{"compound": "Rh2Re", "space_group": "#71", "method": "r2SCAN meta-GGA", "resistivity at 300 K [μΩ cm]": 13.0}
{"compound": "WC-type HfS", "system": "-2.4% biaxial strain in the (11-20) plane", "method": "BLYP", "volume [Å³ per atom]": 17.6}
{"compound": "TiLa2PbO6", "space_group": "#148", "method": "DFT (PBEsol)", "static permittivity": 81.3}
{"compound": "CaMg2BN3", "space_group": "#194", "method": "SOGGA", "remark": "without LO-TO splitting", "top optical phonon [cm⁻¹]": 1719}
{"compound": "In2SbAs", "space_group": "#123", "method": "DFT-LDA", "density of states within about 0.4 eV of the Fermi level [states/eV per atom]": 0.536, "highest zone-centre vibration of the computed cell [cm⁻¹]": 164.5, "energy of mixing from InAs and InSb in the Fm-3m structure [meV/atom]": 45.00}
{"compound": "Zr3N4", "space_group": "#12", "method": "DFT (PBEsol)", "energy of formation [eV per atom]": -1.71}
{"compound": "AgCo2Hf", "space_group": "#123", "system": "on the lattice of HfCo2Cu", "method": "DFT (PBEsol)", "density of states within about 0.2 eV of the Fermi level [states/eV per atom]": 0.759, "mean Fermi velocity [10⁵ m/s]": 2.308, "spin polarisation near the Fermi level [%]": -73.42, "largest spin moment on one atom [μB]": 0.447}
{"compound": "BaSrMo2O8", "space_group": "Pm", "system": "+1.6% biaxial strain in the (100) plane, other dimensions held", "lab value": "BaSrMo2O8 (alloy, I41/a): band gap = 4.71 eV (nanostructure, UV-visible absorption)", "method": "DSH", "theoretical smallest direct gap [eV]": 7.684}
{"compound": "Al6Ti2Y", "space_group": "#191", "system": "on the lattice of YSc2Al6", "method": "MS-B86bl", "density of states within about 0.2 eV of the Fermi level [states/eV per atom]": 0.526}
{"compound": "Ga2V2Y", "space_group": "#139", "system": "at 20 GPa", "method": "PET-OMat-S (machine-learned potential)", "lowest optical phonon at the zone centre (negative if imaginary) [cm⁻¹]": 171.2}
{"compound": "Ru2MoW3", "space_group": "#65", "method": "DFT-LDA", "theoretical band gap [eV]": 0.00}
{"compound": "Rh3Ir", "space_group": "#187", "method": "v2-sregTM", "density of states within about 0.2 eV of the Fermi level [states/eV per atom]": 1.540, "mean Fermi velocity [10⁵ m/s]": 3.969}
{"compound": "La3Cd2", "space_group": "I4/mmm", "method": "AM05", "density of states within about 0.2 eV of the Fermi level [states/eV per atom]": 1.201}
{"compound": "PdAg5", "space_group": "Cmmm", "method": "EAM (force field)", "lowest optical phonon at the zone centre (negative if imaginary) [cm⁻¹]": 97.15}
{"compound": "ZnAlZr", "space_group": "#107", "method": "N12", "remark": "without LO-TO splitting", "top optical phonon [cm⁻¹]": 262}
{"compound": "Sn2SiS2Se4", "space_group": "#156", "method": "DFT-LDA", "volume [Å³ per atom]": 22.2}